Task: estimate the r2SCAN result for the (010) surface of BaMg5Pt2 (space group Immm) (12.2 Å film).
Answer: mean nearest-neighbour (NN) spacing 2.753 Å, extent of the slab's atomic coordinates along the surface normal 10.92 Å and shortest interatomic distance 2.568 Å

Task: estimate the PBEsol result for InPdPtZr (space group F-43m) (remark: without LO-TO splitting).
Answer: maximum zone-center phonon frequency (no LO-TO splitting) 167 1/cm

Q: What does rVV10 give for a two-dimensional (2D) nanosheet of CuSe2Cl (space group P2_1/c) (2L)?
A: The harmonic average of the effective mass of holes over crystal directions is 0.886 m_e.

Task: estimate the HSEsol result for the (100) surface of Hf5CN4 (space group C2/m) (4.6 Å film) (remark: doubtful: it includes the strain energy of another functional's geometry).
Answer: surface energy σ 2.98 J m⁻²

Task: estimate the PBEsol result for WRu6Al5 (space group Cmmm).
Answer: wavenumber of the lowest-lying optical phonon at the Brillouin zone centre (negative if imaginary) 114.5 1/cm

Q: What does HSE12s give for Al2VHf3C2 (space group P3m1)?
A: The average DOS within approximately ±0.4 eV of the Fermi level is 0.343 states/eV per atom.

As measured, Nb2SnO6 (C2/c) has a band gap of 2.4 eV.
Task: estimate the BLYP result for Nb2SnO6 (space group C2/m).
Answer: calculated bandgap energy 2.04 eV

Task: estimate the PBEsol result for a neutral missing Rh atom (site 1 of 2) in AuRh2La5 (space group Fmmm) (32-atom host supercell).
Answer: average DOS within approximately ±0.4 eV of the Fermi level 1.181 states/eV per atom

Task: estimate the PBEsol result for the (100) CaKRbH4 surface (space group I4mm) (thickness t = 11.0 Å).
Answer: electron affinity χ 0.97 eV

Task: estimate the r2SCAN result for an As-on-Se substitution (site 1 of 3) in Cd7Se3Te4 (space group R3m) (on 1 of 9 sublattice sites).
Answer: length of lattice vector a 4.500 Å, unit-cell edge length c 77.42 Å, mean dopant–neighbour distance over the 4 closest atoms 2.604 Å and ΔV_atom/V_atom -0.265 %

Task: estimate the r2SCAN result for Cs2KRbTe2Se4 (space group Cm).
Answer: formation energy -1.00 eV atom⁻¹

Q: What does r2SCAN give for the (11-20) Hf4Sb2AsP surface (space group P-3m1) (thickness t = 7.6 Å)?
A: The surface energy σ is 1.53 J m⁻².

Task: estimate the PBEsol result for NbRuGe (space group P-6m2) (remark: without LO-TO splitting).
Answer: maximum zone-center phonon frequency (no LO-TO splitting) 274 1/cm

Q: What does r2SCAN+D4 give for the (010) K2HSBr surface (space group P2_1/m) (thickness t = 9.6 Å)?
A: The electron affinity χ is 1.29 eV.

Task: estimate the PBEsol result for CrMgRb2H6 (space group P-3m1).
Answer: incompressibility 20 GPa

Task: estimate the HISS result for the (100) ZnRh2Nb surface (space group I4/mmm) (thickness t = 8.1 Å).
Answer: workfunction 4.40 eV